Within r2SCAN+rVV10, Ge3InGaTe6 (#160) is found to have a lowest optical-branch frequency at the BZ center (negative for an imaginary mode) of 23.25 cm-1. Within SCAN, KCaI2Br (#63) (remark: doubtful: it includes the strain energy of another functional's geometry) is found to have a mixing enthalpy with respect to Cmcm KCaBr3 and Cmcm KCaI3 of -3.268 meV atom⁻¹. Within DFT-PBEsol, PbSi5C6 (#21) is found to have a polarization-averaged long-wavelength refractive index of 2.893. Rb2YScSe3S (#6) was studied in SevenNet-0 (machine-learned potential), where its bulk modulus K equals 38 GPa. Within EAM (force field), Fe2Pd3Au (#123) (remark: without LO-TO splitting) is found to have a maximum zone-center phonon frequency (no LO-TO splitting) of 237 cm-1. ordered Cs1.5Rb0.5S (#115) (under an applied pressure of 0.5 GPa) was studied in mBEEF, where its computed bandgap energy equals 2.5 eV. Within DFT-PBEsol, LiTiPtTl (#216) is found to have a static k value of 32. ordered Ba0.5Sr0.5Te (#166) was studied in SG4, where its lowest optical-branch frequency at the BZ center (negative for an imaginary mode) equals 81.37 cm-1, its mean electronic dielectric constant ε∞ equals 6.399, its polarization-averaged long-wavelength refractive index equals 2.530 and its birefringence Δn (ne − no) equals 0.007. Within DFT-HSE06, La2Ag (#139) (remark: doubtful) is found to have a density of states N(E) averaged over approximately EF ± 0.2 eV of 1.143 states/eV per atom. Within WC, CoSn2 (#225) is found to have a density of states N(E) averaged over approximately EF ± 0.2 eV of 0.576 states/eV per atom and an average electron speed at the Fermi level of 5.662 10⁵ m/s. Within PET-OMat-S (machine-learned potential), Zr2N (#164) is found to have a lowest optical-branch frequency at the BZ center (negative for an imaginary mode) of 143.3 cm-1. InSn2 (I4/mmm) was studied in DFT-HSE06, where its density of states N(E) averaged over approximately EF ± 0.2 eV equals 0.519 states/eV per atom and its average electron speed at the Fermi level equals 11.17 10⁵ m/s. Within HSE06+D3(BJ), HfSnPtSe6 (#146) (under an applied pressure of 4.5 GPa) is found to have a computed bandgap energy of 0.6 eV. Hf2NbSb (#123) was studied in MS1, where its density of states N(E) averaged over approximately EF ± 0.2 eV equals 0.619 states/eV per atom and its average electron speed at the Fermi level equals 4.384 10⁵ m/s. BaSr3Ag4Se6 (#8) was studied in DFT-HSE06, where its mixing enthalpy with respect to C2/m Ba2Ag2Se3 and C2/m Sr2Ag2Se3 equals -7.010 meV atom⁻¹. Within DFT-PBEsol, CaLaCu2As2 (#164) (same cell size and shape as CaLaPd2As2) is found to have a lowest optical-branch frequency at the BZ center (negative for an imaginary mode) of 85.88 cm-1. Within PET-MAD-S 1.6 (machine-learned potential), CuAt (#216) (remark: without LO-TO splitting) is found to have a maximum zone-center phonon frequency (no LO-TO splitting) of 119 cm-1. Zn7S3Te4 (Imm2) was studied in DFT-r2SCAN, where its V/N equals 24 Å³/atom. Within DFT (LDA), ZrGe2 (#63) is found to have a density of states N(E) averaged over approximately EF ± 0.2 eV of 0.276 states/eV per atom. Within DFT-PBEsol, RuIr2Ag (P3m1) is found to have a C13 of 167.5 GPa, a C33 of 404.3 GPa, a C44 of 57.76 GPa, a ν_VRH of 0.336, a longitudinal sound velocity vl (polycrystalline) of 4.855 km/s and an aggregate shear-wave velocity VS of 2.411 km/s. Within DFT-PBEsol, MoN (P63/mmc) is found to have a V/N of 10 Å³/atom. In experiments on MoN (P63mc), the volume is 10.01 Å³/atom (diffraction). MnGa (#198) (same cell size and shape as MnSi) was studied in DFT-PBEsol, where its net magnetization equals 0.7 μ_B/atom. BaMnGe (#129) was studied in PBEsol+DMFT, where its largest long-lived d-shell local moment in the paramagnetic state equals 2.669 μ_B and its instantaneous d-shell moment (maximum over sites) equals 3.070 μ_B. Within DFT-PBEsol, SnZrI6 (#148) is found to have a lowest optical-branch frequency at the BZ center (negative for an imaginary mode) of 29.59 cm-1. BaAu3B2 (#191) was studied in PET-MAD-S 1.6 (machine-learned potential), where its C44 equals 25.53 GPa, its ν_VRH equals 0.375, its longitudinal sound velocity vl (polycrystalline) equals 3.636 km/s, its aggregate shear-wave velocity VS equals 1.628 km/s and its elastic Debye temperature θD equals 213.3 K. ordered Sr0.5Ca0.5O2 (#5) ((001)-plane biaxial strain: +3%) was studied in DFT-r2SCAN (remark: without LO-TO splitting), where its maximum zone-center phonon frequency (no LO-TO splitting) equals 864 cm-1. Within DFT-HSE06, HfZr2SiO8 (I-42m) (at 20 GPa) is found to have a V/N of 10 Å³/atom. Within PET-OMat-S (machine-learned potential), Pt3In (#65) is found to have a V/N of 17 Å³/atom. Experimentally, Pt3In (Pm-3m) has a volume of 15.86 Å³/atom (diffraction). Nb2CSi (#31) was studied in DFT-PBEsol, where its bulk modulus K equals 187 GPa. Within DFT-PBEsol, Ti4Si3GeS4 (#121) is found to have a C33 of 278.9 GPa, a C44 of 88.54 GPa, a ν_VRH of 0.213, a longitudinal sound velocity vl (polycrystalline) of 7.829 km/s, an aggregate shear-wave velocity VS of 4.725 km/s and an elastic Debye temperature θD of 636.0 K. In2Ga2NSb3 (P3m1) (+3.6% shear strain between [11-20] and [0001]) was studied in DFT-PBEsol, where its lowest optical-branch frequency at the BZ center (negative for an imaginary mode) equals 24.56 cm-1. chalcopyrite InGaP2 (I-42d) was studied in LDA (VWN), where its computed lowest direct bandgap equals 0.898 eV. When InGaP2 (alloy, F-43m) is measured, the band gap is 1.9 eV (295 K).